First-principles data

| formula | space group | system | method | remark | result | observed |
|---|---|---|---|---|---|---|
| Al1 Fe3 H1 | Pm-3m, No. 221 | spins ferromagnetic | PW91 | - | D(E) averaged from about 0.4 eV below to about 0.4 eV above EF 0.740 states/eV per atom; spin polarization ratio near the Fermi energy -63.26 %; largest atomic spin magnetic moment 2.086 μ_B | - |
| Au2Na | Fd-3m | -0.75% uniaxial strain along [110] | PBEsol | - | atomic volume 20 Å3/atom | unstrained Au2Na (Fd-3m): volume = 20.16 Å³/atom (diffraction) |
| gamma-Nb4N3 | I4/mmm | - | PBEsol | - | E_f -1.2 eV/atom | - |
| MgZn5O6 | P3m1 | +3% uniaxial strain along [1-100] | PBEsol | - | unit cell dimension a 3.310 Å; unit-cell edge length c 15.44 Å; volumetric mass density 5.180 g/cc; mean nearest-neighbour distance 1.979 Å; distance from magnesium to the closest atom in its first coordination shell 1.968 Å; longest Mg–neighbour distance in the first coordination sphere 1.988 Å | - |
| Au1 Ni1 Se1 Te1 | R3m, No. 160 | at 12 GPa | PBEsol | - | unit cell dimension a 3.516 Å; volumetric mass density 11.16 g/cc; mean nearest-neighbour distance 2.494 Å; average distance from the Au site to its 6 nearest neighbors 2.756 Å | - |
| Ni5 Sc1 | P6/mmm, No. 191 | - | r2SCAN | - | D(E) averaged from about 0.2 eV below to about 0.2 eV above EF 0.773 states/eV per atom; spin polarization ratio near the Fermi energy -55.62 %; largest atomic spin magnetic moment 0.515 μ_B | - |
| chalcopyrite zinc tin arsenide | - | at 3 GPa | PBE | without LO-TO splitting | maximum zone-center phonon frequency (no LO-TO splitting) 245 cm⁻¹ | - |
| N3 Nb1 Ti1 Zr1 | P3m1, No. 156 | - | PBEsol | - | theoretical VBM–CBM gap 0.0 eV | - |